Simulation summary

Compound	Symmetry	System	Functional	Volume per atom [Å³ per atom]	observed
B2GaN2P	Cm	-	rVV10	14	-
AlB2-type B2Ti	P6/mmm	-	rev-vdW-DF2	8	volume = 8.55 Å³/atom (diffraction)
Cl3CsCu	C2221	-1% (001) biaxial strain	GGA-PBEsol	25	unstrained Cl3CsCu (P6122): volume = 26.94 Å³/atom (diffraction)
baddeleyite-type HfO2	-	-	DFT-LDA	11	volume = 11.53 Å³/atom (diffraction)